Ga3In5Se6Te2 in Cm, nanosheet, 2-layer stack
functional: HSE06+D3
mean nearest-neighbour distance: 2.569 Å
z_max − z_min of the atomic positions: 14.05 Å
average layer-to-layer distance: 8.574 Å

FrVTe2 in C2/c, (001) surface, 5.6 Å film
functional: HISS
remark: doubtful: this k-mesh is coarse for a metal
ionization potential: 5.36 eV

Ba2FeNbO6 in P4/mmm, neutral Fe vacancy, 40-atom cell
functional: DFT-HSE06
remark: not the ground state
electronic density of states near the Fermi level (within about 0.4 eV): 0.036 states/eV per atom
spin polarisation in the vicinity of the Fermi level: 74.55 %
total magnetic moment per cell: 12 μB
highest spin moment of any atom: 3.788 μB

Cu2GeSTe2 in Cm
functional: DFT-HSE06
electronic density of states near the Fermi level (within about 0.4 eV): 0.184 states/eV per atom

(11-20) BeNaP surface in P-6m2, thickness t = 20.1 Å
functional: SCAN
theoretical electronic band gap: 0.87 eV

CoMo2Rh in P4/mmm, W at the Mo position, 1 out of 16
functional: DFT-r2SCAN
lattice constant a: 3.782 Å
c: 3.812 Å
avg. dopant–NN distance (12 neighbors): 2.681 Å
atomic volume change ΔΩ/Ω0: 0.075 %

Mo3N4Ru in P-6m2, Nb at the Mo position (site 1 of 4), 5.56% Nb substitution
functional: r2SCAN+D3(BJ)
remark: doubtful: the cells may differ in a second way, such as a distortion that only some of them made, so their differences needn't come from the stated change
electronic density of states near the Fermi level (within about 0.4 eV): 0.518 states/eV per atom

Ru2CoCu in P-6m2, (11-20) surface, 6.5 Å film
functional: PET-OMat-S (machine-learned potential)
surface energy: 2.43 J m⁻²

SiGe in P4122
functional: DFT-PBEsol
theoretical minimum direct energy gap: 0.343 eV

elpasolite CrF6K2Na, neutral F self-interstitial, 30-atom supercell
functional: DFT-PBEsol
total magnetic moment per cell: 8 μB
highest spin moment of any atom: 2.473 μB

HfSSe7Sn3 in P3m1, Sb at the Se position (site 4 of 7), 1 out of 21
functional: rMS-RPBEl
remark: doubtful: it includes the strain energy of another functional's geometry
energy of substitution: 1.56 eV

AsBi3S3 in P2_1/m, Ge at the As position, 1 out of 4
functional: DFT-PBEsol
theoretical HOMO-LUMO gap: 0.000 eV

CdK2S4Sn in I-4
functional: PET-OMAD-S (machine-learned potential)
lowest ω_opt(Γ) (< 0 if imaginary): 50.24 cm⁻¹

CuRh2 in P-3m1, neutral Rh vacancy defect, Rh-rich case, periodic cell with 27 atoms
functional: r2SCAN+D3(BJ)
defect formation enthalpy ΔHf: 1.96 eV

Pt5Rh2 in C2/m
functional: DFT-r2SCAN
lattice constant a: 8.727 Å
cell parameter along the b axis: 3.903 Å
c: 6.184 Å
theoretical density: 18.82 g cm⁻³
mean nearest-neighbour distance: 2.731 Å
β angle of the conventional unit cell: 98.32 °

CaO6PdSe in P312
functional: AM05
theoretical width of the largest electronic gap close to EF: 1.842 eV
theoretical HOMO-LUMO gap: 1.842 eV

AuCa6Zn5 in C2/m, Al at the Zn position (next to 8 Ca), 1 out of 15
functional: PET-MAD-S 1.6 (machine-learned potential)
energy of substitution: 0.07 eV

Sc5S7 in C2/m
functional: r2SCAN+D3(BJ)-ATM
electronic density of states near the Fermi level (within about 0.4 eV): 0.236 states/eV per atom

HfNiZn11 in P-1, neutral interstitial O atom, 26-atom supercell
functional: r2SCAN+rVV10
electronic density of states near the Fermi level (within about 0.4 eV): 0.279 states/eV per atom

Al6PtSr in P4/mmm, neutral Al vacancy defect (5-fold site), 32-atom supercell
functional: DFT-HSE06
electronic density of states near the Fermi level (within about 0.4 eV): 0.274 states/eV per atom

ordered PtSe1.8Te0.2 in P3m1, neutral Se vacancy defect (site 3 of 9), 45-atom supercell
functional: HSE12s
electronic density of states near the Fermi level (within about 0.4 eV): 0.163 states/eV per atom

AsSnTe3 in R3m, nanosheet, 3-layer stack
functional: rVV10
cleaving energy: 0.52 J m⁻²

ZrTi2GeO8 in Cmm2, (100) surface, 9.7 Å film
functional: DFT-r2SCAN
electron affinity: 6.02 eV

L12 Ir3Sc, Hf at the Sc position, 1 out of 8
functional: DFT-r2SCAN
remark: doubtful
energy of substitution: -0.64 eV

(100) InNi2Np2 surface in P4/mbm, thickness t = 10.5 Å
functional: DFT-r2SCAN
remark: not the ground state
E_vac − EF: 3.06 eV

Hf2Nb2CN2 in Imm2, (100) surface, 6.6 Å film
functional: DFT-r2SCAN
mean nearest-neighbour distance: 2.146 Å
vertical distance between the film's topmost and bottommost nuclei: 4.860 Å
min. internuclear distance: 2.034 Å

(110) Li8Pb3 surface in C2/m, thickness t = 12.1 Å
functional: r2SCAN+rVV10+SOC
E_vac − EF: 3.40 eV

Al2GaP3 in P31m, Ge at the Ga position, 1 out of 6
functional: PET-MAD-S 1.6 (machine-learned potential)
energy of substitution: 0.93 eV

(010) LiO surface in Pnma, thickness t = 9.8 Å
functional: r2SCAN+rVV10
theoretical minimum direct energy gap: 2.625 eV
measured: bulk LiO (P63/mmc): optical gap 3.0 eV (powder, 295 K, UV/Vis diffuse reflectance)

AlCa2Zn3 in P6_3/mmc, Au at the Zn position, 1 out of 18
functional: DFT-PBEsol
energy of substitution: -1.01 eV

As3Ga6P2Sb in Pmm2, neutral Sb-on-P antisite defect, relative to the pure elements, supercell of 24 atoms
functional: TM
remark: doubtful: it includes the strain energy of another functional's geometry
defect formation enthalpy ΔHf: 0.74 eV

Hf2N3Ti in P2_1/m, C at the N position (next to 5 Hf and 1 Ti), 1 out of 12
functional: DFT-r2SCAN
lattice constant a: 5.454 Å
cell parameter along the b axis: 3.156 Å
c: 7.699 Å
avg. dopant–NN distance (6 neighbors): 2.226 Å
atomic volume change ΔΩ/Ω0: 0.616 %